Calculations on YTiNO2 in I212121 with AM05 yield a conduction-band effective mass of 0.75 m₀.
With vdW-DF-C09, we obtain for GaAlSe2 in I4/mcm (remark: doubtful: the gap is so narrow that the bands may be inverted) a conduction-band effective mass of 0.31 m₀.
With r²SCAN+D3(BJ), we obtain for C<sub>4</sub>Br<sub>4</sub>S<sub>3</sub> in #2 a conduction-band effective mass of 1.48 m₀.
Calculations on Pb<sub>3</sub>Ge<sub>5</sub>Se<sub>2</sub>Te<sub>6</sub> in #8 ([100] axis strained uniaxially by +1%) with LAK yield a conduction-band effective mass of 0.42 m₀.
Calculations on fergusonite yttrium niobate with HSE06 (remark: doubtful) yield a conduction-band effective mass of 1.28 m₀.
With HSE06+D3, we obtain for C<sub>12</sub>H<sub>6</sub>N<sub>2</sub>O<sub>2</sub>S in #14 (at a pressure of 4 GPa) a conduction-band effective mass of 2.82 m₀.
With r2SCAN, we obtain for MgBe<sub>4</sub>SSe<sub>4</sub> in #160 (biaxial ε<sub>∥</sub> = +1%, (10-10) plane) a conduction-band effective mass of 0.38 m₀.
Calculations on Rb<sub>2</sub>AgP in #63 with r2SCAN yield a conduction-band effective mass of 0.43 m₀.
With rev-vdW-DF2, we obtain for cubic lanthanum gallate a conduction-band effective mass of 0.65 m₀.
Calculations on argyrodite Li<sub>6</sub>PO<sub>5</sub>Cl with BEEF-vdW yield a conduction-band effective mass of 0.59 m₀.
With PBEsol, we obtain for ordered ZnS<sub>0.125</sub>Se<sub>0.875</sub> in #156 a conduction-band effective mass of 0.11 m₀.
Calculations on Sc<sub>2</sub>YAlO<sub>6</sub> in #148 with r2SCAN yield a conduction-band effective mass of 1.82 m₀.
With LDA, we obtain for LaHfPO<sub>6</sub> in #149 (fixed LaHfSbO<sub>6</sub> cell) a conduction-band effective mass of 0.58 m₀.
Calculations on Ba<sub>3</sub>Sc<sub>2</sub>Bi<sub>4</sub> in #12 ((100) in-plane biaxial strain of +1.5%, no out-of-plane cell relaxation) with WC yield a conduction-band effective mass of 1.11 m₀.
With N12, we obtain for ordered Cs<sub>0.25</sub>K<sub>0.25</sub>Na<sub>0.5</sub>ZnP in #107 a conduction-band effective mass of 0.15 m₀.
Calculations on Ni2In-type barium fluoride (at a pressure of 12 GPa) with LDA yield a conduction-band effective mass of 0.49 m₀.
Calculations on Rb2PbHfSe4 in P-1 (P-1 order) with r2SCAN yield a conduction-band effective mass of 1.30 m₀.
Calculations on calcium pyrotantalate in #227 with r2SCAN yield a conduction-band effective mass of 0.71 m₀.
Calculations on Tl<sub>2</sub>TeCl<sub>4</sub>Br<sub>2</sub> in #139 with LAK yield a conduction-band effective mass of 0.51 m₀.
Calculations on Ga<sub>3</sub>Al<sub>3</sub>P<sub>4</sub>As<sub>2</sub> in #156 with PBEsol yield a conduction-band effective mass of 0.35 m₀.
Calculations on SrIn<sub>2</sub>SnO<sub>6</sub> in #148 ((0001) in-plane biaxial strain of +1%, no out-of-plane cell relaxation) with PBEsol yield a conduction-band effective mass of 0.32 m₀.
With rVV10, we obtain for Mn2GeCl6 in C2/m (remark: doubtful) a conduction-band effective mass of 1.99 m₀.
Calculations on nickel oxide in #166 (+1.5% strain along [1-100], no Poisson relaxation) with PBEsol+SOC (remark: doubtful) yield a conduction-band effective mass of 0.92 m₀.
Calculations on carbon dioxide in #136 with optB88-vdW yield a conduction-band effective mass of 0.74 m₀.
With HISS, we obtain for C3H6S in P21/c (remark: doubtful) a conduction-band effective mass of 4.14 m₀.
Calculations on KCN5O2 in Cc with TASK (remark: doubtful) yield a conduction-band effective mass of 7.23 m₀.
With r2SCAN, we obtain for KVN2 in Fd-3m a conduction-band effective mass of 0.25 m₀.
Calculations on ordered In<sub>0.5</sub>Ga<sub>0.5</sub>P in #156 (biaxial ε<sub>∥</sub> = -0.75%, (0001) plane) with AM05 yield a conduction-band effective mass of 0.09 m₀. When In0.5Ga0.5P (alloy, F-43m) is measured, the electron mass is 0.092 m_e (film, optically detected cyclotron resonance).
Calculations on C<sub>18</sub>H<sub>14</sub>N<sub>2</sub>S<sub>4</sub> in #14 with r²SCAN+D4 yield a conduction-band effective mass of 3.09 m₀.
With HSE06, we obtain for cubic barium zirconate in #221 (biaxial ε<sub>∥</sub> = -3%, (110) plane) a conduction-band effective mass of 0.47 m₀.
Calculations on BeMg<sub>2</sub>Te<sub>2</sub>Se in #8 with PBEsol yield a conduction-band effective mass of 0.22 m₀.
With PBEsol, we obtain for Mg<sub>2</sub>Cd<sub>5</sub>S<sub>7</sub> in #160 a conduction-band effective mass of 0.16 m₀.